DFT results

D019 Ti3Sn | DFT (LDA) | formation energy: -0.37 eV per atom
ordered Hf1.5Ti0.5Rh in P4mm, -0.75% isotropic strain within the (001) plane | TASK | density of states within about 0.2 eV of the Fermi level: 0.582 states/eV per atom
ScTiAl4 in F-43m | PET-OMat-S (machine-learned potential) | lowest optical phonon at the zone centre (negative if imaginary): 140.4 cm⁻¹
GdIrSi3 in I4mm | hybrid DFT (HSE06) | lowest optical phonon at the zone centre (negative if imaginary): 102.8 cm⁻¹
CdScS2 in R-3m, same cell size and shape as MgScS2 | DFT-PBEsol (remark: without LO-TO splitting) | highest zone-center phonon: 326 cm⁻¹
Zn2PtO4 in Cmmm | rMS-RPBEl | electron effective mass: 0.28 electron masses
TlGaSe2 in Pmn21 | DFT (r2SCAN) | volume: 26.3 Å³ per atom; vs expt.: TlGaSe2 (I4/mcm): volume 26.01 Å³/atom (diffraction)
hafnium nitride iodide in P4/nmm | rVV10 (remark: without LO-TO splitting) | highest zone-center phonon: 667 cm⁻¹
Ta3NbAs4S4 in Pm | BEEF-vdW | calculated band gap: 0.00 eV
hexagonal FeGe in P6/mmm, -1.5% biaxial strain in the (10-10) plane | DFT-PBEsol | calculated band gap: 0.00 eV; vs expt.: unstrained FeGe (hexagonal kagome (CoSn type), P6/mmm): band gap 0 eV (metallic, no gap)
CsCl-type YIn | DFT (r2SCAN) | electron-phonon coupling constant λ: 0.272 | electrons' mean free path at 300 K: 8.473 nm
Mg2STe in P3m1, at 4 GPa | DFT-PBEsol | volume: 25.4 Å³ per atom
WSi2C3 in P3m1 | PET-OMat-S (machine-learned potential) | formation energy: 0.11 eV per atom
TiHfCAs in P-6m2 | SCAN | density of states within about 0.2 eV of the Fermi level: 0.599 states/eV per atom
InAl2NSb2 in Cm | MS-B86bl | volume: 23.1 Å³ per atom
AuIn in I4_1/amd | WC | formation energy: -0.09 eV per atom; vs expt.: AuIn (phase not stated): formation enthalpy -10.8 kcal/mol (298.15 K)